Calculated properties

Q: What does GGA-PBE give for TaCrB3 (tantalum chromium boride) [Cmcm] (treated as non-magnetic)?
A: The theoretical density is 9.84 g/cm^3, the atomisation energy per atom is 6.80 eV per atom and the density of states at the Fermi level is 0.49 per eV per atom.

Q: What does HSE give for Br4OPaTl [C2/m]?
A: The calculated band gap is 3.3 eV.

Q: What does HSE give for high-temperature monoclinic bismuth phosphate?
A: The net spin moment is 0.0 μB per atom.

Task: estimate the r²SCAN result for 2H-silicon.
Answer: net spin moment 0.0 μB per atom

Task: estimate the r2SCAN+U result for MgNiO7P2 [C2].
Answer: formation energy from the elements -2.5 eV per atom

Q: What does r²SCAN give for MgHfS2 (magnesium hafnium sulfide) [P63/mmc]?
A: The mean atomic volume is 17 Å³ per atom.

Task: estimate the r2SCAN+D4 result for copper(II) fluoride [Pna21].
Answer: formation energy from the elements -1.8 eV per atom
In the lab, CuF2 (P21/c) shows a formation enthalpy of -542.7 kJ/mol (298 K).

Task: estimate the a study of an altermagnet's splitting in HSE06 (with r2SCAN+U's k-mesh correction) result for Cu2CrO5 (copper chromium oxide) [I41/a].
Answer: mean altermagnetic spin-splitting energy calculated with the HSE06 hybrid functional 0.106 eV

Q: What does r2SCAN+U+rVV10 give for rutile vanadium dioxide?
A: The mean atomic volume is 10 Å³ per atom.
Experimentally, VO2 (P42/mnm) has a volume of 9.77 Å³/atom (diffraction).

Task: estimate the r2SCAN+U result for K3FeF6 (potassium iron fluoride) [I4/m].
Answer: formation energy from the elements -2.9 eV per atom

Task: estimate the GGA-PBE result for barium thioaluminate [I-4].
Answer: mean atomic volume 27 Å³ per atom

Task: estimate the HSE result for Na2CdSe2 [C2/m].
Answer: calculated band gap 2.1 eV